Simulation summary

crystal, symmetry, case, functional, remark, result, measured
MoNbTaP3, "Amm2, orthorhombic", "substitutional Zr on the Nb site, sublattice concentration 1/5", HSE06, -, substitution energy E_sub -0.3 eV, -
GaTi4GeN2, "P-6m2, hexagonal", "substitutional Pb on the Ga site, sublattice concentration 1/4", PBEsol, -, D(E) averaged from about 0.4 eV below to about 0.4 eV above EF 0.513 states/eV per atom, -
InWO4, "P2_1/c, monoclinic", "(001)-oriented surface, slab thickness = 10.6 Å", HSE12s+SOC, -, EA 4.5 eV, -
Zn3Hf2, "Cmcm, orthorhombic", -, r2SCAN, -, calculated bandgap energy 0.0 eV, -
Th3P4-type La3Te4, -, -, r2SCAN, -, lattice constant a 9.717 Å, a = 9.619 Å (diffraction)
Ag6Cu2Ti, "Immm, orthorhombic", -, r2SCAN, -, net spin moment 0.2 μ_B/atom, -
RuV2, -, "(0001)-oriented slab, ~13 Å thick ({111} of the parent cubic lattice)", HISS, -, work function 4.1 eV, -
Sr2P2O7, "C2/m, monoclinic", "substitutional Sn on the P site, x_Sn = 25%", DD-r²SCANH, -, calculated largest eigenvalue gap in the neighborhood of the Fermi level 4.156 eV; calculated highest occupied to lowest unoccupied eigenvalue gap 2.890 eV; total magnetization of the cell 1 μ_B; largest single-site spin moment (m_max) 0.726 μ_B, -
Ta5TiC3, "R3, rhombohedral", "neutral O interstitial, 36-atom supercell", r2SCAN, -, D(E) averaged from about 0.4 eV below to about 0.4 eV above EF 0.348 states/eV per atom, -
Ni2RuW2Si4, "P3m1, trigonal", "(11-20)-oriented surface, slab thickness = 7.8 Å", WC, -, work function 4.5 eV, -
PbSn2Cd3As3Sb3, "Cm, monoclinic", -, rev-vdW-DF2, doubtful: it includes the strain energy of another functional's geometry, "energy of mixing ΔE_mix (reference states: CdSnAsSb and CdPbAsSb, both in space group R3m) -0.704 meV per atom", -
TaGe2, P3212, "In substituting for Ge, 1 in 18", HSE06, -, D(E) averaged from about 0.4 eV below to about 0.4 eV above EF 0.261 states/eV per atom, -